Benchmark for RbCON4H (P-1)

Volume
- calculated, r2SCAN: 13.99 Å³/atom
- lab: 14.21 Å³/atom (298 K, diffraction)